DFT results

At the DFT (r2SCAN) level, the (21-30) surface of YPt2B (space group P6222) shows a surface energy σ of 1.83 J/m^2.
According to DFT (r2SCAN), L21 Co2ZnGe has an E_form of -0.03 eV atom⁻¹.
At the DFT-PBEsol level, hexagonal YV6Sn6 (space group P6/mmm) shows an average volume per atom of 18.0 Å3/atom.
At the DFT (r2SCAN) level, the (1 0 7) surface plane of tetragonal Ca5Ac2 (space group I4/mmm) shows a work function Φ of 3.01 eV.
At the DFT (r2SCAN) level, orthorhombic Ta5Mo6Fe (space group Immm) shows a crystal density of 13.10 g/cm^3, a signed distance to the hull of all other phases (positive above) of 102 meV per atom, an atomization energy per atom of 6.60 eV atom⁻¹ and a total DOS at the Fermi energy of 0.60 per eV per atom.
According to DFT (r2SCAN), beta-NaN3 has a magnetization M of 0.00 μB/atom.
According to DFT (r2SCAN), orthorhombic CuAlTeS (space group I212121) has a bulk modulus B_0 of 67 GPa.
According to DFT (r2SCAN), the (0 0 1) surface plane of orthorhombic ZrIrZn (space group Cmcm) has a work function Φ of 4.13 eV.
According to diffusion Monte Carlo on cohesion (with LDA's fixed nodes, against r²SCAN+rVV10), triclinic Ca4ZrN4 (space group P-1) has a diffusion Monte Carlo correction to the cohesive energy of -0.24 eV atom⁻¹.
At the DFT (r2SCAN) level, Th3Al2C2 (space group I4/mmm) shows a magnetization M of 0.00 μB/atom.
At the r²SCAN+rVV10 level, the (001) surface of SrCa(CO3)2 (space group Pmc21) shows a surface energy σ of 0.74 J/m^2.
According to DFT (r2SCAN), orthorhombic Y2Co5B4 (space group Fmmm) has a magnetization M of 0.04 μB/atom.
In the lab, CaAg2Ge2 (I4/mmm) shows a volume of 20.49 Å³/atom (diffraction). At the DFT (r2SCAN) level, tetragonal CaAg2Ge2 (space group I4/mmm) shows an average volume per atom of 20.4 Å3/atom.
At the r²SCAN+rVV10 level, the (0 0 1) surface plane of alpha-GeSe shows a surface energy σ of 0.35 J/m^2.
At the r²SCAN+DMFT at 600 K with U = 3.2 eV and a fixed double counting level, monoclinic Tb2Cr2C3 (space group C2/m) (u: 3.2, double counting: fixed, bands: r2scan, kelvin: 600) (remark: 4f levels left out) shows a magnetic-ion contribution to the states at the poorer edge of the DMFT gap (0 if there is no gap or a wide band sets it) of 0.00 %.
According to HSE06+D3, monoclinic BSe2 (space group P21/c) has a theoretical smallest valence-to-conduction band separation at the same k-point of 2.66 eV, a crystal density of 4.11 g/cm^3 and a signed distance to the hull of all other phases (positive above) of 31 meV per atom.
In the lab, CsNdCdTe3 (Cmcm) shows a volume of 38.20 Å³/atom (293 K, diffraction). According to r²SCAN+rVV10, orthorhombic CsNdCdTe3 (space group Cmcm) has an average volume per atom of 38.5 Å3/atom.
At the r²SCAN+D4 level, orthorhombic HfAsTe (space group Immm) shows an E_form of -0.92 eV atom⁻¹.
Measurements on Ge3N4 (P63/m) find a bulk modulus of 218 GPa (β). At the DFT (r2SCAN) level, beta-Ge3N4 (space group P63/m) shows a bulk modulus B_0 of 199 GPa.
According to hybrid DFT (HSE06), LaSiTe3 (space group R-3) has a theoretical electronic band gap of 1.66 eV.
In experiments on BaSi2 (Pnma), the bulk modulus is 27.94 GPa (powder, high-pressure X-ray diffraction). At the r²SCAN+rVV10 level, orthorhombic BaSi2 (space group Pnma) shows a bulk modulus B_0 of 36 GPa.
According to DFT (r2SCAN), NaCl-type MnN has a shear modulus of 131 GPa and a tensile modulus of 323 GPa.
When NbSe2 (R3m) is measured, the volume is 21.62 Å³/atom (diffraction). According to rev-vdW-DF2, 3R-NbSe2 (space group R3m) has an average volume per atom of 21.8 Å3/atom.
According to DFT (r2SCAN), the (1 -2 0) surface plane of triclinic Sc4Zr3O12 (space group P-1) has a surface energy σ of 1.16 J/m^2.
At the hybrid DFT (HSE06) level, rhombohedral Cd3Ga2S6 (space group R3) shows a theoretical smallest valence-to-conduction band separation at the same k-point of 2.68 eV.
At the r²SCAN+rVV10 level, the (1 1 -2) surface plane of monoclinic CdSbAs (space group C2) shows a surface energy σ of 0.55 J/m^2.
At the DFT (r2SCAN) level, tetragonal Nb3Mo2 (space group I4/mmm) shows a bulk modulus B_0 of 213 GPa.
At the AMSET (on r²SCAN's bands) level, NaNbO3 (space group R3c) shows a μ_n in the cell of 10.7 cm2/V·s and a μ_h in the photovoltaic cell of 2.4 cm2/V·s.
According to DFT (r2SCAN), the (1 2 1) surface plane of orthorhombic Sc3ZnN (space group Imma) has a surface energy σ of 1.82 J/m^2.
At the DFT (r2SCAN) level, the (1 3 0) surface plane of orthorhombic SrCaMgP2 (space group Cmc21) shows a surface energy σ of 0.82 J/m^2.
At the AMSET (on r²SCAN's bands) level, rhombohedral SbSiTe3 (space group R-3) shows a μ_n in the cell of 381.2 cm2/V·s and a μ_h in the photovoltaic cell of 46.1 cm2/V·s.
According to r²SCAN+rVV10, orthorhombic LaZn3As3 (space group Pnma) has a shear modulus of 41 GPa and a tensile modulus of 104 GPa.